DFT results

Q: What does revPBE give for trigonal HgCdS₂ (space group P3m1)?
A: The calculated band gap is 0.4 eV.

Q: What does HSE give for monoclinic SiGe (space group P2₁/m)?
A: The calculated band gap is 1.1 eV.
In the lab, Si0.5Ge0.5 (alloy, amorphous) shows an optical gap of 1.45 eV (film, hydrogenated a-Si,Ge:H, about 50 at.% Ge, glow discharge, Tauc plot).

Q: What does GLLB-SC give for orthorhombic Ge₂SiN₄ (space group Imma) (-3% biaxial strain in the (001) plane)?
A: The calculated band gap is 3.9 eV.

Task: estimate the GGA-PBEsol result for trigonal TiW₃C₂N₂ (space group P3m1) (-0.8% uniaxial strain along [1-100]).
Answer: calculated band gap 0.0 eV

Task: estimate the r²SCAN result for Cd3HgS4 (space group Cmmm).
Answer: calculated band gap 0.4 eV

Task: estimate the DFT-LDA result for an ultrathin sheet of TaInPCl.
Answer: calculated band gap 0.0 eV

Task: estimate the HSEsol result for orthorhombic Pb₃ZrHf₂O₉ (space group Pmm2).
Answer: calculated band gap 3.1 eV

Task: estimate the PBEsol+D3 result for cubic ZnCd₃O₄ (space group P-43m) (+1.5% uniaxial strain along [001]).
Answer: calculated band gap 0.0 eV
In the lab, unstrained ZnCd3O4 (alloy, Fm-3m) shows an optical gap of 2.8 eV.

Task: estimate the HSEsol result for cubic CaMgFeH₆ (space group F-43m) (-1.5% biaxial strain in the (110) plane).
Answer: calculated band gap 3.9 eV

Q: What does DFT-LDA give for hexagonal CuSn (space group P6/mmm) (+2.4% biaxial strain in the (0001) plane, other dimensions held)?
A: The calculated band gap is 0.0 eV.

Task: estimate the HSE06@PBE result for an ultrathin sheet of SnNBr.
Answer: calculated band gap 2.2 eV

Task: estimate the DFT-LDA result for rhombohedral Pd₃Ni₄ (space group R3m) (spins alternating (11-20) planes).
Answer: calculated band gap 0.0 eV